crystal & space group & case & functional & theoretical smallest direct gap [eV] & experiment \\
\hline
Li2ClF & P4/mmm & - & HSE06@PBE & 7.922 & - \\
NaZnAs & P4/nmm & - & HSE06@PBE & 1.234 & - \\
Sn$_{4}$Se$_{5}$S$_{3}$ & Cm & two-dimensional (2D) nanosheet, N = 3 layers & HSE06@PBE & 1.512 & - \\
CuSbPCl & P3m1 & sheet, 1 layer & HSEsol & 1.699 & - \\
AlN & Fm$\bar{3}$m & (001) surface plane, 12.2 Å thick film & DFT (r2SCAN) & 3.846 & AlN (F-43m): smallest direct gap = 5.93 eV (film, spectroscopic ellipsometry) \\
In2Si2O7 & C2/m & (110) surface, 15.7 Å film & HSE06@PBE & 4.070 & - \\
α-PbO & P4/nmm & sheet, 2 layers & DFT (r2SCAN) & 2.626 & bulk PbO (P4/nmm): smallest direct gap = 2.84 eV (300 K, optical absorption) \\
zinc-blende BP & F-43m & (110) surface, 19.2 Å film & hybrid DFT (HSE06) & 2.266 & BP (F-43m): smallest direct gap = 4.25 eV (film, photo- and electroreflectance) \\
CuPt-ordered GaAlAs2 & R3m & - & hybrid DFT (HSE06) & 1.881 & - \\
InGaS$_{3}$ & Cm & - & DFT-PBEsol & 0.941 & InGaS3 (P61): band gap = 2.73 eV (imaging spectroscopic ellipsometry) \\
Cd$_{2}$Hg$_{2}$S$_{3}$Se & P3m1 & (11$\bar{2}$0) surface plane, 10.7 Å thick film & DFT-PBE & 1.237 & - \\
wurtzite ZnSe & - & (10$\bar{1}$0) surface plane, 3.5 Å thick film & HSE06@PBE & 3.300 & bulk ZnSe (wurtzite, P63mc): band gap = 2.8 eV \\
Sr$_{2}$FeH$_{6}$ & Fm$\bar{3}$m & - & TPSS & 1.586 & - \\
GeSi$_{2}$C$_{2}$Sn & Cm & (010) surface plane, 3.4 Å thick film & DFT-PBE & 1.477 & - \\
cotunnite-type BaH$_{2}$ & - & (001) surface plane, 3.9 Å thick film & DFT-PBE & 2.573 & - \\
AlBN$_{2}$ & Cm & (010) surface plane, 6.7 Å thick film & HSE06@PBE & 3.170 & - \\